Q: What does r²SCAN give for WMoSi4 (Cmmm) (remark: without LO-TO splitting)?
A: The ω_max(Γ) is 448 cm^-1.

Q: What does PET-OMAD-S (machine-learned potential) give for MoP (P-6m2)?
A: The compression modulus is 218 GPa.
Measurements on MoP (P-6m2) find a bulk modulus of 213 GPa (WC-type hexagonal, powder, 300 K, high-pressure synchrotron XRD).

Q: What does HSE06@PBE give for CdZn2SSe2 (I-4m2)?
A: The computed minimum direct energy gap is 2.079 eV.

Q: What does MS2 give for sphalerite ZnSe?
A: The mean atomic volume is 23 Å^3/atom.
As measured, it has a volume of 22.76 Å³/atom (diffraction).